formula  space group  system  functional  remark  result  expt.
rock-salt CaS  Fm-3m  +0.8% biaxial strain in the (111) plane  PBEsol  without LO-TO splitting  highest phonon wavenumber at q = 0 (without LO–TO splitting) 226 1/cm  unstrained CaS (Fm-3m): highest zone-centre phonon 229 cm⁻¹ (single crystal, infrared reflection)
Li8O3Te  Pm-3m, cubic  -  PBE  doubtful  hole conductivity effective mass (directional harmonic mean) 1.087 m0  -
CHf2Ru  P6_3/mmc, hexagonal  with the lattice vectors of Ti2RuC  PBEsol  -  room-temperature resistivity 16 micro-ohm cm  -
delafossite CuGaO2  R-3m  +2.4% uniaxial strain along [0001]  PBEsol  -  avg. transverse strain εT -0.695 %  -